Computed values

| Crystal | Symmetry | Theory | Result | expt. |
|---|---|---|---|---|
| intermetallic PdAu4In2 | Cmmm | r2SCAN | mean interband ε2 from 800 to 2500 nm 44 | - |
| barium zirconium oxide Ba2Zr3O8 | C2/m | r2SCAN | elastic constant (C46) -1.6 GPa | - |
| La3NiAl5 | P-62m | r2SCAN | colour CIELAB (L*) 80; colour CIELAB (a*) 1; colour CIELAB (b*) -2; colour CIELAB (C*) 2 | - |
| intermetallic Ba3Pd2Sn3 | Cmcm | r2SCAN | interband ε2 (3 eV) 9.4; interband ε2 (5 eV) 5.1 | - |
| Pd3CuZn | Cmcm | r2SCAN | unscreened plasma energy of free electrons 5.39 eV; least unscreened plasma energy over polarisations 5.09 eV; plasmonic quality −ε1/ε2 at 633 nm 0.46; sunlight absorbed by an opaque piece 35 %; daylight through a 10 nm film 28 %; width of hyperbolic range 0.00 eV | - |
| ordered KBr0.75Cl0.25 | Pm-3m | r2SCAN+rVV10 | electron density of states mass 0.40 m_e; effective density of conduction states at 300 K 6.3e+18 per cm³; distance to the next conduction band 1.10 eV; hole mass 3.1 m_e; hole density of states mass 5.7 m_e; effective density of valence states at 300 K 3.4e+20 per cm³ | - |
| ZnC6H2O4N2·2H2O | P-1 | r2SCAN+rVV10 | nearest neighbours (O–H) 0.98 Å; nearest neighbours (C–H) 1.08 Å; nearest neighbours (C–O) 1.24 Å; nearest neighbours (C–N) 1.33 Å; nearest neighbours (Zn–O) 2.09 Å | - |
| intermetallic Y4Cu3Ag | Pmmm | r2SCAN | nearest neighbours (Y–Cu) 2.96 Å; nearest neighbours (Y–Ag) 3.04 Å | - |
| C14H14Cl2CuN2O2 | P-1 | r2SCAN+rVV10 | energy of formation -0.21 eV/atom | - |
| niobium selenide Nb2Se3 | P3m1 | HSE06 | calculated band gap 0.00 eV | Nb2Se3 (P21/m): band gap = 0 eV (a metal, no gap) |
| FeRb2Te3O12 | R-3m | HSE06 | calculated band gap 1.36 eV | - |
| sodium thallium tungsten oxide NaTl3W2O8 | P-3m1 | r2SCAN | volume 17.9 Å³/atom | - |